First-principles data

PET-OMat-S+D3(BJ) (machine-learned potential) predicts that Ga5P2As2Sb (R3m) (at 1.5 GPa) has a frequency of the lowest Γ-point optical mode (negative values denote imaginary frequencies) of 35.29 1/cm.
r²SCAN gives Na2CuBi (Cmcm) a frequency of the lowest Γ-point optical mode (negative values denote imaginary frequencies) of 49.39 1/cm.
r²SCAN predicts that LiNbO2 (P63/mmc) (+1% biaxial strain in the (10-10) plane) has a frequency of the lowest Γ-point optical mode (negative values denote imaginary frequencies) of 65.58 1/cm, a mean clamped-ion dielectric constant of 8.250 and a zero-frequency electronic refractive index (directional average) of 2.872.
r²SCAN predicts that YV2Ge2 (I4/mmm) has a frequency of the lowest Γ-point optical mode (negative values denote imaginary frequencies) of 130.9 1/cm, an e-ph resistivity at room temperature (I ∥ ab) of 18.40 μΩ-cm, a phonon contribution to the c-axis resistivity at room temperature of 140.3 μΩ-cm, a total EPC strength λ of 0.189 and a 300 K electron mean free path of 8.856 nm.
r²SCAN predicts that Y6NbS12 (R-3) has a frequency of the lowest Γ-point optical mode (negative values denote imaginary frequencies) of 30.23 1/cm.
r²SCAN predicts that B3PAsSb (P3m1) (at 4 GPa) has a frequency of the lowest Γ-point optical mode (negative values denote imaginary frequencies) of 107.4 1/cm, a mean phonon thermal conductivity κph at a temperature of 300 K of 219.5 W m-1 K-1, a lattice thermal conductivity perpendicular to the c axis at room temperature of 268.7 W m-1 K-1, a c-axis lattice thermal conductivity at room temperature of 121.3 W m-1 K-1 and an average lattice thermal conductivity of the isotopically pure crystal at room temperature of 258.5 W m-1 K-1.
GGA-PBEsol predicts that Cu2ZnSnS4 (I-4) (-2.4% biaxial strain in the (001) plane) has a frequency of the lowest Γ-point optical mode (negative values denote imaginary frequencies) of 77.10 1/cm, a mean phonon thermal conductivity κph at a temperature of 300 K of 13.15 W m-1 K-1, a lattice thermal conductivity perpendicular to the c axis at room temperature of 12.68 W m-1 K-1, a c-axis lattice thermal conductivity at room temperature of 14.08 W m-1 K-1 and an average lattice thermal conductivity of the isotopically pure crystal at room temperature of 13.48 W m-1 K-1. Experiment gives unstrained Cu2ZnSnS4 (I-4) a thermal conductivity of 4.72 W/(m K) (300 K) and a thermal conductivity of 5.1 W/(m K) (single crystal, 295 K, 3-omega method).
r²SCAN gives Au2CdGeS3Se (Cm) a frequency of the lowest Γ-point optical mode (negative values denote imaginary frequencies) of 17.07 1/cm.
r²SCAN gives Mg2YSi2 (P4/mmm) ((001) plane strained biaxially by +1.6%) a frequency of the lowest Γ-point optical mode (negative values denote imaginary frequencies) of 135.5 1/cm.
MACE-MPA-0 (machine-learned potential) gives Ti3C2N (P-3m1) a frequency of the lowest Γ-point optical mode (negative values denote imaginary frequencies) of 180.9 1/cm.
GGA-PBEsol gives MgHg2Te3 (P3m1) a frequency of the lowest Γ-point optical mode (negative values denote imaginary frequencies) of 19.90 1/cm, a mean phonon thermal conductivity κph at a temperature of 300 K of 1.710 W m-1 K-1, a lattice thermal conductivity perpendicular to the c axis at room temperature of 1.908 W m-1 K-1 and an average lattice thermal conductivity of the isotopically pure crystal at room temperature of 1.719 W m-1 K-1.
PET-OMat-S (machine-learned potential) predicts that Y2ZrP3 (I4/mmm) ((001) plane strained biaxially by +1%) has a frequency of the lowest Γ-point optical mode (negative values denote imaginary frequencies) of 101.4 1/cm.
GGA-PBEsol predicts that MgAl8 (I4/mmm) has a frequency of the lowest Γ-point optical mode (negative values denote imaginary frequencies) of 156.0 1/cm.
PET-OMAD-S (machine-learned potential) gives ordered Mg0.5Zn0.5Cu (Fm-3m) a frequency of the lowest Γ-point optical mode (negative values denote imaginary frequencies) of 114.0 1/cm.
GGA-PBEsol predicts that CsRbLi2ZrSe4 (P2) has a frequency of the lowest Γ-point optical mode (negative values denote imaginary frequencies) of 24.91 1/cm, a mean clamped-ion dielectric constant of 4.255 and a zero-frequency electronic refractive index (directional average) of 2.063.
r²SCAN gives LaCuO2 (P63/mmc) (+0.5% biaxial strain in the (0001) plane) a frequency of the lowest Γ-point optical mode (negative values denote imaginary frequencies) of 35.25 1/cm, a mean phonon thermal conductivity κph at a temperature of 300 K of 12.38 W m-1 K-1, a lattice thermal conductivity perpendicular to the c axis at room temperature of 11.71 W m-1 K-1, a c-axis lattice thermal conductivity at room temperature of 13.71 W m-1 K-1 and an average lattice thermal conductivity of the isotopically pure crystal at room temperature of 12.43 W m-1 K-1.